Simulation summary

compound & symmetry & case & functional & remark & volume [Å³ per atom] & measured \\
\hline
rhombohedral C6H12N3OP & No. 160 & at p = 4 GPa & rVV10 & - & 7 & C6H12N3OP (R3m) at ambient pressure: volume 7.89 Å³/atom (diffraction) \\
hexagonal GaZnCd4N2 & No. 187 & - & GGA-PBEsol & - & 17 & - \\
tetragonal CuPd2Zr & No. 139 & (110)-plane biaxial strain: -1.5% & GGA-PBEsol & - & 15 & - \\
NaAgPbSe2 & P2/c & - & r²SCAN & - & 28 & - \\
MgZr4InC2 & P-6m2 & - & PET-OMat-S (machine-learned potential) & - & 19 & - \\
monoclinic Ge7C3 & No. 8 & - & PET-OMAD-S (machine-learned potential) & - & 16 & - \\
tetragonal GaAu2Mg2 & No. 127 & - & r²SCAN & - & 19 & - \\
orthorhombic Rh2Ni2WNb & No. 44 & - & HSEsol & - & 13 & - \\
hexagonal Au2Nb & No. 191 & (0001)-plane biaxial strain: +3% & rMS-RPBEl & - & 18 & unstrained Au2Nb (P6/mmm): volume 16.89 Å³/atom (diffraction) \\
rhombohedral HgZn3MnZr & No. 160 & +1.6% axial strain in the [0001] direction & r²SCAN & doubtful & 17 & - \\
trigonal Cu2NaKTeSe & No. 164 & - & GGA-PBEsol & - & 24 & - \\
tetragonal PdMoTi2 & No. 123 & - & revTPSS & - & 15 & - \\